Computed values

With PBE+D3(BJ), we obtain for neutral antisite selenium on the tin sublattice (next to 6 Se) in trigonal SnSSe (space group P3m1) (36-atom host supercell) a mean outward shift of the defect site's first shell of neighbours of -0.034 Å and a largest shift of a host atom of 0.039 Å. Calculations on a neutral vacancy on the antimony sublattice (site 2 of 3) in tetragonal SrHfCu2Sb4 (space group P4mm) (relative to the pure elements, supercell of 32 atoms) with MACE-MPA-0 (machine-learned potential) yield a defect formation energy of 0.73 eV. Calculations on PdSeS (space group P21/c) with PBEsol (remark: doubtful) yield a shear modulus (Hill average) of 21.21 GPa, a Young's modulus (Hill average) of 54.00 GPa, a Poisson's ratio (Hill average) of 0.273, a longitudinal speed of sound in a polycrystal of 3.379 km/s, a transverse speed of sound in a polycrystal of 1.889 km/s and an elastic Debye temperature of 229.7 K. Calculations on cubic barium titanium oxide with r2SCAN yield a volume of 12.9 Å³/atom. Measurements on it find a volume of 12.89 Å³/atom (diffraction). With r2SCAN, we obtain for neutral antisite hafnium on the titanium sublattice in hexagonal Hf3Ti2Ga3 (space group P63/mcm) (relative to the pure elements, supercell of 32 atoms) (remark: doubtful: it includes the strain energy of another functional's geometry) a defect formation energy of 0.37 eV. With PBEsol, we obtain for the (10-10) surface of cinnabar (HgS) (space group P3221) (4.8 Å film) (remark: doubtful: a label or description may not fit the structure that was computed) a surface energy of 0.45 J/m2. With PBEsol, we obtain for the (110) facet of orthorhombic Al2PAs (space group Pmn21) (10.2 Å thick film) a computed band gap of 1.60 eV. With PBEsol, we obtain for monoclinic Hf4ZrC5 (space group C2/m) a density of states within about 0.2 eV of the Fermi level of 0.146 states/eV per atom. Calculations on Sn4As3P (space group Pm-3m) with PBEsol yield an energy of formation of -0.10 eV/atom. Calculations on the (100) facet of orthorhombic Cu3BrI2 (space group Imm2) (4.2 Å thick film) with PW91 (remark: doubtful: it includes the strain energy of another functional's geometry) yield a surface energy of 0.13 J/m2. With PBE, we obtain for the (001) facet of monoclinic cadmium metastannate (CdSnO3) (space group C2/m) (14.4 Å thick film) a mean distance to the nearest neighbour of 2.083 Å, a distance between the film's outermost nuclei of 13.48 Å and a shortest distance between two atoms of 2.026 Å. With PBE, we obtain for the (110) facet of B32 lithium aluminide (4.5 Å thick film) a surface energy of 0.69 J/m2. With PBEsol, we obtain for trigonal Mg6S2Se3Te (space group P3m1) a lattice constant a of 4.190 Å and a lattice constant c of 20.49 Å. Calculations on the (001) facet of monoclinic GeSi3 (space group P2/m) (slab thickness 6.8 Å, H-passivated) with PBEsol yield an electron affinity of 3.64 eV. Calculations on the (110) facet of sphalerite (zinc(II) sulfide) (5.7 Å thick film) with HSE06 yield an ionization energy of 6.67 eV. In experiments on it, the ionisation energy is 7.5 eV ((110) face, photoemission). With PBE+rVV10L, we obtain for the (001) facet of C49 zirconium disilicide (7.3 Å thick film) a work function of 4.34 eV. Experimentally, ZrSi2 (Cmcm) has a work function of 3.95 eV. Calculations on the (10-10) facet of 1T-lithium titanium disulfide (space group P-3m1) (8.8 Å thick film) with PBE (remark: doubtful: it includes the strain energy of another functional's geometry) yield a surface energy of 0.53 J/m2. With PBE, we obtain for germanium on the aluminum site in tetragonal TaRu2Al (space group P4/mmm) (dopant: Ge, 25%) a lattice constant a of 3.114 Å, a lattice constant c of 6.107 Å, a mean distance from the doped site to its 8 nearest neighbours of 2.640 Å and a change in volume per atom of -0.070 %. With HSE06@PBE, we obtain for the (010) facet of monoclinic calcium dicarbide-II (4.1 Å thick film) an electron affinity of 1.91 eV. With PET-MAD-S 1.6 (machine-learned potential), we obtain for the (100) facet of monoclinic NbWGe2Si2 (space group C2/m) (8.1 Å thick film) a surface energy of 1.58 J/m2. With PBE, we obtain for the (100) surface of LaSi2NbO8 (space group I-4m2) (6.9 Å film) an electron affinity of 4.77 eV. Calculations on germanium on the nitrogen site in rhombohedral ScInN2 (space group R-3m) (+1.2% biaxial strain in the (0001) plane (cubic {111}), 1 in 14 substituted) with PBE (remark: doubtful: the moment doesn't fit the electron count, so bands are partly filled on this k-mesh) yield a computed widest gap near the Fermi level of 0.974 eV and a computed gap between filled and empty levels of 0.000 eV. Calculations on arsenic on the tellurium site (site 2 of 4) in monoclinic Cd5STe4 (space group Cm) (substituted fraction x = 1/12) with PBEsol (remark: doubtful) yield a net spin moment of the cell of 0.062 μB and a largest spin moment on one atom of 0.006 μB. Calculations on a sheet of In2SeS (space group P63mc) (1 layer) with HSE06@PBE (remark: doubtful) yield an ionization energy of 6.78 eV. Calculations on a neutral carbon interstitial defect in trigonal HfZrTiN3 (space group P3m1) (relative to the pure elements, supercell of 24 atoms) with PBEsol yield a defect formation energy of 4.11 eV. Calculations on the (110) facet of tetragonal CoCuAl2 (space group P4/mmm) (6.1 Å thick film) with PBEsol yield a density of states within about 0.2 eV of the Fermi level of 0.565 states/eV per atom, a spin polarisation near the Fermi level of -9.49 % and a largest spin moment on one atom of 0.191 μB. Calculations on orthorhombic CoPt2NiAl4 (space group Amm2) (ε_biaxial = +1.5%, strain plane (001) in the ordered-cell basis) with r2SCAN (remark: doubtful: a missing or small moment may come from starting with too little spin, or none) yield a density of states within about 0.4 eV of the Fermi level of 0.465 states/eV per atom. With HSE06@PBE, we obtain for BaSrF2I2 (space group Imma) a computed band gap of 5.22 eV. With PBE, we obtain for the (100) surface of K5Cl3Br2 (space group C2/m) (13.3 Å film) a surface energy of 0.29 J/m2. Calculations on the (010) facet of FeB-type titanium monosilicide (space group Pnma) (7.2 Å thick film) with PBE (remark: doubtful: it includes the strain energy of another functional's geometry) yield a surface energy of 1.94 J/m2. Calculations on orthorhombic Hf3SnSi2Ge2O16 (space group Pmm2) with PBEsol yield a density of 7.346 g/cm³, a mean distance to the nearest neighbour of 1.867 Å, a lattice constant a of 6.415 Å, a lattice constant b of 6.533 Å, a lattice constant c of 5.995 Å and a mean distance from Sn to its 6 nearest neighbours of 2.060 Å. Calculations on the (010) facet of monoclinic NiCuAl (space group Cm) (8.2 Å thick film) with PBE yield a density of states within about 0.2 eV of the Fermi level of 0.568 states/eV per atom.